In experiments on unstrained AlAs (F-43m), the band gap is 2.16 eV (approximate). PBE0 predicts that wurtzite AlAs in P6_3mc, No. 186 ((0001) in-plane biaxial strain of +3%) has a calculated band gap of 2.54 eV. DFT-HSE06 predicts that Sr2ZrTiO6 in I4/m has a calculated band gap of 4.12 eV. DFT-PBE gives CSiO4 in P-6m2, No. 187 a calculated band gap of 5.61 eV. SCAN predicts that TiGa in P4/nmm, No. 129 (constrained to the TiAl lattice) has a calculated band gap of 0.00 eV. GW (G0W0 from PBE) gives GaAl2As3 in P3m1, No. 156 ((0001) in-plane biaxial strain of +2.4%) a calculated band gap of 1.26 eV. When LaScO3 (Pnma) at ambient pressure is measured, the band gap is 6.0 eV (onset of optical conductivity). DFT-HSE06 gives LaScO3 in P3m1, No. 156 (8 GPa) a calculated band gap of 5.29 eV. DFT-r2SCAN predicts that Tl3AsSe2S in Cm, No. 8 (8 GPa) has a calculated band gap of 0.00 eV. GFN1-xTB (tight binding) predicts that AlB5N6 in R3, No. 146 (6 GPa) has a calculated band gap of 5.44 eV. Experimentally, GaN (P63mc) has a band gap of 3.4 eV (2H). DFT (LDA) gives GaN a calculated band gap of 1.70 eV. PBEsol+D3 gives BiSbSeTe2 in Pm, No. 6 ([010], [100] shear strain component = +3%) (remark: doubtful: the gap is so narrow that the bands may be crossed or inverted) a calculated band gap of 0.08 eV. HSE06@PBE predicts that CaMgO2 in P4/mmm, No. 123 has a calculated band gap of 4.78 eV. As measured, unstrained RhBi (B8_1, P63/mmc) has a band gap of 0 eV (a metal, no gap). DFT-PBE predicts that NiAs-type RhBi (constrained to the NiBi lattice) has a calculated band gap of 0.00 eV.